Within DFT-LDA, trigonal zirconium tin selenide (ZrSnSe4) (P-3m1) ((0001) in-plane biaxial strain of +2.4%) (remark: doubtful: the gap is so narrow that the bands may be crossed or inverted) is found to have a calculated smallest direct gap of 0.746 eV. Within PBE+D3(BJ), orthorhombic TiF2Br2 (Cmmm) ((010) in-plane biaxial strain of +1%) is found to have a calculated smallest direct gap of 0.713 eV. PbZrO3 (P4mm) (on the lattice of PbTiO3) was studied in r2SCAN meta-GGA, where its calculated smallest direct gap equals 3.008 eV. Within HSE06 hybrid DFT, rhombohedral InAgGe2O6 (R-3) is found to have a calculated smallest direct gap of 2.870 eV. Within DFT (PBEsol), rhombohedral indium gallium phosphide (InGa3P4) (R3m) is found to have a calculated smallest direct gap of 1.009 eV. GaB2N2P (Cm) was studied in PW91, where its calculated smallest direct gap equals 1.263 eV. trigonal Al3AsSb2 (P3m1) was studied in GW (G₀W₀@PBE), where its calculated smallest direct gap equals 0.917 eV. Within GW (G₀W₀@PBE), 2H-CuInO2 (P63/mmc) is found to have a calculated smallest direct gap of 1.934 eV. Cd4SeTe3 (P3m1) was studied in HSEsol, where its calculated smallest direct gap equals 0.998 eV. Ge2SnSiO8 (P1) (-1.5% biaxial strain in the (001) plane) was studied in DFT (PBE), where its calculated smallest direct gap equals 3.417 eV. Within GW (G₀W₀@LDA), YScAlN3 (P3m1) is found to have a calculated smallest direct gap of 2.489 eV. Within DFT (PBEsol), orthorhombic TiBaSe2H2 (Pmm2) is found to have a calculated smallest direct gap of 0.604 eV. monoclinic HfGe2TiO8 (C2/m) ((010) in-plane biaxial strain of +2%) was studied in HSE06 hybrid DFT, where its calculated smallest direct gap equals 3.074 eV. Within HSE06@PBE, monoclinic GeSi5N8 (Pm) ((100) in-plane biaxial strain of -1.5%) is found to have a calculated smallest direct gap of 6.086 eV. Within GW (G₀W₀@LDA), orthorhombic HfGeO4 (Cmmm) is found to have a calculated smallest direct gap of 3.334 eV. Within WC, orthorhombic zirconium titanium oxide (ZrTi3O8) (C222) is found to have a calculated smallest direct gap of 2.268 eV. Within HSE06 hybrid DFT, tetragonal barium aluminum zirconium selenide (BaAl2ZrSe6) (I-42m) is found to have a calculated smallest direct gap of 0.220 eV. Within DFT (PBE), hexagonal MoSeTe (P-6m2) ((0001) in-plane biaxial strain of -2.25%) is found to have a calculated smallest direct gap of 0.831 eV. In the lab, Ta2O5 (Amm2) shows a band gap of 4.0 eV (powder, diffuse reflectance). Within DFT (PBE), Ta2O5 (Cmmm) is found to have a calculated smallest direct gap of 2.779 eV. cubic cesium silver yttrium chloride (Cs2AgYCl6) (Fm-3m) (under uniaxial strain of +4.5% in the [001] direction, other dimensions fixed) was studied in DFT (PBEsol), where its calculated smallest direct gap equals 3.954 eV. Within PBE0, orthorhombic SiGe (Ama2) (+0.8% uniaxial deformation along [100]) is found to have a calculated smallest direct gap of 1.698 eV. Within DFT (PBE), trigonal beryllium chloride (BeCl2) (P3_121) is found to have a calculated smallest direct gap of 6.480 eV. As measured, GaP (wurtzite, P63mc) has a band gap of 2.13 eV (nanostructure, 4 K). Within DFT (PBEsol), wurtzite GaP (P63mc) (+3% biaxial strain in the (0001) plane, other dimensions held) is found to have a calculated smallest direct gap of 0.790 eV. Within PBE+D3(BJ), sinoite (Si2N2O) ((001) biaxial strain, ε∥ = +3%, ε⊥ = 0) is found to have a calculated smallest direct gap of 4.812 eV. tetragonal strontium calcium oxide (SrCaO2) (P4/mmm) was studied in DFT (PBEsol), where its calculated smallest direct gap equals 3.240 eV. W2MoSi6 (C222) was studied in HSE06 hybrid DFT, where its calculated smallest direct gap equals 0.985 eV. Within optB88-vdW, trigonal tin platinum sulfide (SnPtS4) (P-3m1) is found to have a calculated smallest direct gap of 1.285 eV. InAlO3 (R3m) was studied in DFT (PBEsol), where its calculated smallest direct gap equals 2.396 eV. Sc3AlN4 (C2/m) (+4.5% shear strain between [100] and [010]) was studied in r2SCANh, where its calculated smallest direct gap equals 2.426 eV. Experimentally, Mo0.5W0.5S2 (alloy, 2H, P63/mmc) has a smallest direct gap of 1.94 eV (80 K, reflectance spectroscopy). Within HSE06@PBE, trigonal tungsten molybdenum sulfide (WMoS4) (P-3m1) is found to have a calculated smallest direct gap of 2.197 eV. In experiments on HfPbO3 (perovskite, Pbam), the band gap is 3.4 eV (optical measurement). Within r2SCAN meta-GGA, cubic HfPbO3 (Pm-3m) is found to have a calculated smallest direct gap of 2.920 eV. Within LDA (VWN), tetragonal Mg2RbAsSe (I-4m2) ((001) in-plane biaxial strain of -1.5%) is found to have a calculated smallest direct gap of 0.744 eV.